DFT results

Compound & Space group & Case & experimental value & Functional & Volume per atom [Å^3/atom] \\
\hline
SrCF & C2/m, no. 12 & - & - & PET-MAD-S 1.6 (machine-learned potential) & 18 \\
3R-MoS$_2$ & R3m, no. 160 & - & volume 17.73 Å³/atom (diffraction) & r2SCAN+D3(BJ) & 18 \\
ZnGa$_2$SnO$_6$ & R3, no. 146 & - & - & DFT-PBEsol & 11 \\
Ru$_2$CoNi$_2$Al$_3$ & R3m, no. 160 & +1% uniaxial strain along [1-100] & - & DFT-PBEsol & 12 \\
As$_2$O$_3$ & P6$_3$mc, no. 186 & at 12 GPa & As2O3 (P21/c) at ambient pressure: volume 16.56 Å³/atom (diffraction) & DFT-PBEsol & 10 \\
YS & P6$_3$/mmc, no. 194 & started as NiAs type & YS (Fm-3m): volume 20.65 Å³/atom (diffraction) & DFT-PBEsol & 21 \\
Y$_2$SeO$_6$ & I-42m, no. 121 & - & - & hybrid DFT (HSE06) & 13 \\
MgPdRuGe$_2$ & I-4m2, no. 119 & - & - & DFT (r2SCAN) & 17 \\